MgHgTe2 (space group I-42d, No. 122)
functional: G0W0 with spin-orbit coupling
calculated band gap: 1.68 eV

CdZn4Se5 (space group I-4, No. 82)
functional: HSE06 hybrid DFT
calculated band gap: 2.24 eV
measured: Cd0.2Zn0.8Se (alloy, zincblende, F-43m): band gap 2.37 eV (film, 300 K, spectroscopic ellipsometry)